Computed values

PBEsol gives a (001) film of SnBi (about 10 Å thick, with Ga for the outermost Sn) a DOS within ~0.2 eV of E_F of 0.485 states/eV per atom. PBEsol gives Pb_Sb (site 2 of 2) in a sheet of Bi₂Sb₂SeSTe₄ (substituted fraction x = 1/4) (remark: doubtful) a cell spin magnetic moment of 0.000 Bohr magnetons and a maximum spin magnetic moment on a single atom of 0.000 Bohr magnetons. PBE predicts that rhombohedral BiSbSe₃ (space group R3m) (remark: doubtful: it includes the strain energy of another functional's geometry) has a formation energy from the elements of -0.30 eV/atom. r2SCAN gives the (010) face of monoclinic Ni₃CoHf₂Si₄ (space group Cm) (slab thickness = 3.7 Å) (remark: doubtful: the cells may differ in a second way, such as a distortion that only some of them made, so their differences needn't come from the stated change) a WF of 4.46 eV. PBEsol predicts that P_O (site 2 of 2) in orthorhombic ZnCdSiO₄ (space group I2₁2₁2₁) (substituted fraction x = 1/16) has an a of 6.786 Å, a lattice parameter b of 7.185 Å, a cell length c of 7.497 Å, an avg. dopant–NN distance of 2.213 Å and a relative change in mean atomic volume of 4.372 %. LDA predicts that neutral V_Nb in monoclinic NbS₂Cl₂ (space group C2/m) (calculated in a cell of 30 atoms) (remark: doubtful: the moment doesn't fit the electron count, so bands are partly filled on this k-mesh) has a cell spin magnetic moment of 0.695 Bohr magnetons and a maximum spin magnetic moment on a single atom of 0.100 Bohr magnetons. LDA gives NbCrAlC (space group P63mc) an a of 2.958 Å and a cell length c of 13.03 Å. PET-OMat-S+D3(BJ) (machine-learned potential) gives monoclinic InBi₂SbTeSe₅ (space group Cm) a formation energy from the elements of -0.35 eV/atom. PBE predicts that the (101) face of tetragonal Al₄CuRu (space group P4/mmm) (slab thickness = 13.4 Å) has a WF of 4.33 eV. WC predicts that tetragonal Ta₂Si (ditantalum silicide) (space group I4/mcm) has a DOS within ~0.2 eV of E_F of 0.571 states/eV per atom. HSE06 gives the (110) face of NaCl-type lithium hydride (slab thickness = 8.5 Å) an electron affinity χ of 0.83 eV. MACE-MPA-0 (machine-learned potential) gives a neutral Li interstitial in InAlAsP (space group Pmm2) (32-atom cell, from the pure elements) a formation energy of -0.40 eV. r2SCAN predicts that neutral V_B in zinc-blende boron monophosphide (space group F4̄3m) (supercell of 54 atoms, under boron-rich conditions) (remark: doubtful) has a formation energy of 4.05 eV. PBE predicts that monoclinic ZnMgSi₂O₆ (space group C2/c) has a hole effective mass (harmonic mean over directions) of 4.918 m₀. HSEsol predicts that monoclinic Sn₂GeSi₃N₈ (space group Pm) has a calculated largest eigenvalue gap in the neighborhood of the Fermi level of 3.249 eV and a calculated E_gap (HOMO-LUMO) of 3.249 eV. SevenNet-l3i5 (machine-learned potential) gives YCoNi3B (space group C222) an incompressibility of 159 GPa. LDA predicts that the (100) face of tetragonal SnGaMn (space group P4/nmm) (slab thickness = 6.1 Å) has a surface energy per unit area of 1.35 J/m². When SiO2 (amorphous) is measured, the mean surface energy is 0.259 J/m² (296 K, surface enthalpy, dried precipitated silica gel, heat of solution calorimetry). BKS (force field) predicts that the (001) surface of α-cristobalite SiO2 (space group P41212) (7.0 Å film) has a surface energy per unit area of 3.12 J/m². PET-MAD-S 1.6 (machine-learned potential) gives a neutral Ru-on-W antisite in WMoRu6 (space group Amm2) (under -4.5% of biaxial strain in the (11-20) plane, 32-atom cell, from the pure elements) a formation energy of 0.40 eV. PBEsol gives Hf2ZrSn3N8 (space group C2/m) a theoretical density of 8.224 g/cm^3, a mean distance to the closest neighbouring atom of 2.116 Å, an a of 11.04 Å, a lattice parameter b of 6.407 Å, a cell length c of 6.379 Å and a conventional unit-cell parameter β of 124.9 deg. MACE-MPA-0 (machine-learned potential) gives the (110) face of orthorhombic NiPtGeSi (space group Pmc2₁) (slab thickness = 9.1 Å) a surface energy per unit area of 1.02 J/m². HSEsol gives a two-dimensional crystal of monoclinic ordered Cd₀.₅Hg₀.₅Cl₂ (space group C2/m) (layer count 1) an ionization potential (IP) of 8.63 eV. PBE+D3(BJ) predicts that a two-dimensional crystal of rhombohedral MoSeTe (space group R3m) (3-layer) has a cleavage energy of 0.67 J/m². PBEsol gives the (101̄1) face of rhombohedral C (carbon) (space group R3̄) (hydrogen-terminated film, 4.0 Å thick) a film thickness t between the outermost non-hydrogen atom centers of 3.076 Å and a minimum interatomic distance excluding H atoms of 1.454 Å. PBE gives the (112̄0) face of rhombohedral AlGaO₃ (space group R3c) (slab thickness = 4.9 Å) a mean distance to the closest neighbouring atom of 1.847 Å, a slab thickness d between the centres of the outermost atoms of 4.330 Å and a separation of the closest pair of atoms of 1.771 Å. PET-OMAD-S (machine-learned potential) predicts that Ga_Zn in orthorhombic LiZnSb (lithium zinc antimonide) (space group Cmc2₁) (substituted fraction x = 1/8) has a substitution energy E_sub of 0.34 eV. r2SCAN predicts that Si_Al in tetragonal ordered In₀.₅Al₀.₅P (space group P4̄m2) (substituted fraction x = 1/8) has an a of 4.025 Å, a cell length c of 11.25 Å, an average distance from the impurity site to the 4 nearest atoms of 2.318 Å and a relative change in mean atomic volume of -0.663 %. AM05 predicts that the (112̄0) face of trigonal ordered In₀.₅Sc₀.₅N (space group P3m1) (slab thickness = 3.5 Å) has an electron affinity χ of 2.46 eV. Experimentally, SnSSe (alloy, P-3m1) has a band gap of 1.59 eV (nanostructure, diffuse reflectance). HSE06@PBE predicts that a sheet of SnSSe (space group P63mc) (1 layer) has a calculated band-gap energy of 1.59 eV. PBEsol gives the (001) face of lacunar spinel GaMo₄S₈ (space group F4̄3m) (slab thickness = 14.5 Å) a mean distance to the closest neighbouring atom of 2.308 Å, a slab thickness d between the centres of the outermost atoms of 12.34 Å and a separation of the closest pair of atoms of 2.266 Å. r²SCAN+D3(BJ) gives In_Sn (site 2 of 2) in trigonal Sn₂Zr₂S₇Se (space group P3m1) (substituted fraction x = 1/6) (remark: doubtful: the moment doesn't fit the electron count, so bands are partly filled on this k-mesh) a cell spin magnetic moment of 0.865 Bohr magnetons and a maximum spin magnetic moment on a single atom of 0.096 Bohr magnetons. PBEsol predicts that the (11-20) surface of BaAlSiH (space group P3m1) (4.3 Å film) has an ionization potential (IP) of 3.66 eV.